- La₂FeTe₄ (space group P2₁/m): r2SCAN volume 30 Å³ per atom
- FeCN₂ (space group P6₃/mmc): r2SCAN+rVV10 volume 10 Å³ per atom [experimental value: volume 10.87 Å³/atom (293 K, diffraction)]
- MgZnMo₂N₄ (space group R3m): r2SCAN volume 10 Å³ per atom
- CaAg₂VO₄ (space group P-1): r2SCAN+U volume 15 Å³ per atom